compound & space group & system & theory & remark & result & expt. \\
\hline
NbAlN$_{2}$ & P$\bar{3}$m1, no. 164 & - & r2SCAN & - & density of states within about 0.2 eV of the Fermi level 0.243 states/eV per atom & - \\
MoZr$_{5}$N$_{6}$ & P$\bar{6}$m2, no. 187 & with the lattice vectors of HfZr$_{5}$N$_{6}$ & optB88-vdW & - & density of states within about 0.4 eV of the Fermi level 0.436 states/eV per atom & - \\
TaNb$_{5}$C$_{2}$N$_{4}$ & C2/m, no. 12 & ε$_{biax}$ = +0.8% in the (010) plane & r2SCAN & - & volume 11.0 Å³ per atom & - \\
FeCoPt$_{3}$Ni$_{3}$ & P$\bar{4}$m2, no. 115 & - & revPBE & - & formation energy -0.13 eV per atom & - \\
In$_{3}$BN$_{4}$ & P3m1, no. 156 & - & PBE & - & lowest optical phonon at the zone centre (negative if imaginary) -303.5 cm⁻¹ & - \\
Ca$_{4}$P$_{2}$O & I4/mmm, no. 139 & - & PBEsol & - & shear modulus (Hill average) 46.57 GPa; Young's modulus (Hill average) 113.2 GPa; elastic constant C11 148.2 GPa; elastic constant C12 21.53 GPa; elastic constant C13 31.96 GPa & - \\
Cd$_{4}$ZnSeS$_{4}$ & Cm, no. 8 & - & PBEsol & - & volume 24.0 Å³ per atom & - \\
ZrZn$_{3}$ & Pm$\bar{3}$m, no. 221 & - & PET-OMat-S (machine-learned potential) & - & formation energy -0.26 eV per atom & - \\
HfZrVGeO$_{8}$ & I$\bar{4}$, no. 82 & - & MACE-MPA-0 (machine-learned potential) & - & volume 10.8 Å³ per atom & - \\
CsScBr$_{2}$Cl & P4/mmm, no. 123 & (110)-plane biaxial strain: +2.25%, cell clamped out of plane & RPBE & - & density of states within about 0.2 eV of the Fermi level 0.861 states/eV per atom; energy relative to the unstrained cell 6.810 meV/atom; mean in-plane stress, positive in tension 1.066 GPa & - \\
CuBi$_{2}$InSe$_{5}$ & P3m1, no. 156 & - & PBE+D3(BJ) & - & volume 24.5 Å³ per atom & - \\
YScGaN$_{3}$ & P3m1, no. 156 & - & PBE & - & bulk modulus 179 GPa & - \\
ordered In$_{0.5}$Ga$_{0.5}$N & P3m1, no. 156 & [0001] axis strained uniaxially by +1% & HSE06@PBE & - & theoretical smallest direct gap 1.198 eV & In0.5Ga0.5N (alloy, wurtzite, P63mc): band gap = 1.75 eV (film, 295 K, optical absorption) \\
BaSrZr$_{2}$O$_{6}$ & P4/mmm, no. 123 & - & HSE03 & doubtful: it includes the strain energy of another functional's geometry & energy relative to the Amm2 order 2.259 meV/atom & - \\
ordered Sc$_{0.5}$In$_{0.5}$N & P4/mmm, no. 123 & - & PBEsol & - & mean electron effective mass 0.12 electron masses & - \\
Mg$_{5}$S$_{2}$Se$_{2}$Te & I$\bar{4}$m2, no. 119 & - & optB88-vdW & - & elastic constant C13 39.64 GPa; elastic constant C33 50.59 GPa; elastic constant C44 21.64 GPa; Poisson's ratio (Hill average) 0.347; longitudinal speed of sound in a polycrystal 4.763 km/s; transverse speed of sound in a polycrystal 2.306 km/s & - \\
InSbS$_{3}$ & - & 2D form & PBE & - & ionization potential 6.01 eV & - \\
ordered W$_{0.5}$Mo$_{0.5}$N & P3m1, no. 156 & (0001)-plane biaxial strain: -3%, cell clamped out of plane & PBE & - & mean distance to the nearest neighbour 2.131 Å; shortest distance from N to its first shell of neighbours 2.109 Å; longest distance from N to its first shell of neighbours 2.212 Å & - \\
VNbSe4 & Cmmm & +1% biaxial strain in the (001) plane & CHGNet 0.3.0 (machine-learned potential) & - & energy relative to the unstrained cell 1.752 meV/atom; mean in-plane stress, positive in tension 1.348 GPa & - \\
Sm$_{2}$NiSi$_{4}$ & Cmcm, no. 63 & - & PBE & - & volume 19.7 Å³ per atom & - \\
TiSiO4 & P-6m2 & - & LDA & doubtful & mean electron effective mass 5.83 electron masses & - \\
Ni$_{4}$Mg$_{3}$Si$_{3}$ & Pm, no. 6 & - & SevenNet-0 (machine-learned potential) & - & bulk modulus 107 GPa & - \\
BaCaZr$_{2}$O$_{6}$ & Fm$\bar{3}$m, no. 225 & - & WC & - & theoretical smallest direct gap 3.125 eV & - \\
PbZnSSe & R3m, no. 160 & - & SevenNet-l3i5 (machine-learned potential) & doubtful: it relaxed to a cell whose proportions differ from the given one's by over 8%; without LO-TO splitting & highest zone-center phonon frequency 245 cm⁻¹ & - \\